Computed values

crystal  expt.  functional  unit cell dimension a [angstrom]  unit-cell edge length b [angstrom]  c-axis length [angstrom]
orthorhombic Sb2Se3  a = 11.775, b = 3.975, c = 11.626 Å (orthorhombic, 300 K, Pnma setting, powder XRD, on the paper's own axes)  r2SCAN+D3(BJ)  12.01  3.986  11.53